First-principles data

| crystal | symmetry | case | functional | remark | result | observed |
|---|---|---|---|---|---|---|
| Fe<sub>2</sub>CoMn | R3m | - | BLYP | doubtful | theoretical band gap E<sub>g</sub> 0.0 eV | - |
| GeSi3 | C2/m | at 2 GPa | GFN1-xTB (tight binding) | without LO-TO splitting | highest Γ-point phonon frequency 462 1/cm | Si0.75Ge0.25 (diamond-type random alloy, Fd-3m): highest zone-centre phonon = 502 cm⁻¹ (film, 300 K, Raman scattering) |
| ordered Sn<sub>0.375</sub>Ge<sub>0.625</sub>S<sub>0.375</sub>Se<sub>0.625</sub> | - | 2D form | r2SCAN+rVV10 | doubtful | EA 3.9 eV | - |
| bismuth oxytelluride (Bi<sub>2</sub>O<sub>2</sub>Te) | I4/mmm | - | GGA-PBEsol | - | V/N 20 Å³ per atom | - |
| Si2As3PO14 | P1 | -1% biaxial strain in the (001) plane | HSE06@PBE | - | theoretical band gap E<sub>g</sub> 4.8 eV | - |
| high quartz (silica) | - | biaxially strained by +2% in the (10-10) plane | GGA-PBEsol | - | conduction-band effective mass 0.52 m0 | SiO2 (amorphous): electron mass = 0.5 m_e (film, tunnelling effective mass, thermally grown thin oxide, Fowler-Nordheim tunnelling) |
| zinc-blende gallium nitride | F-43m | +1.5% strain applied along the [111] axis | MACE-MPA-0 (machine-learned potential) | without LO-TO splitting | highest Γ-point phonon frequency 494 1/cm | unstrained GaN (F-43m): highest zone-centre phonon = 552 cm⁻¹ |
| B2 TiRu | - | - | GGA-PBE | - | unit cell dimension a 3.080 Å; density ρ 8.467 g/cm3; avg. NN distance r<sub>NN</sub> 2.667 Å; shortest Ti–X distance (X in the first shell) 2.667 Å; distance from titanium to the furthest atom in its first coordination sphere 2.667 Å | a = 3.06 Å |